Simulation summary

PET-OMAD-S (machine-learned potential) gives In2Ga3Sb3N8 (Pm) a heat of formation of 0.09 eV/atom.
When RbYS2 (R-3m) is measured, the optical gap is 4.04 eV (at room temperature, from photoluminescence excitation spectra, on an Eu-doped single crystal). HSE06@PBE predicts that the rubidium yttrium sulfide RbYS2 (R-3m) (+1% isotropic strain within the (11-20) plane) has a calculated VBM–CBM gap of 3.39 eV.
PBEsol predicts that the tungsten molybdenum silicide W3MoSi8 (C2/m) has a cell length a of 12.39 Å, a length of lattice vector b of 3.200 Å, a c-axis lattice parameter of 8.449 Å, a ρ_calc of 9.034 g/cm³, a nearest-neighbor distance averaged over all atoms of 2.591 Å and an interaxial angle β in the conventional cell of 106.8 degrees.
PBE+D3(BJ) predicts that Zn2SSe (P3m1) has a V/N of 21.2 Å³ per atom.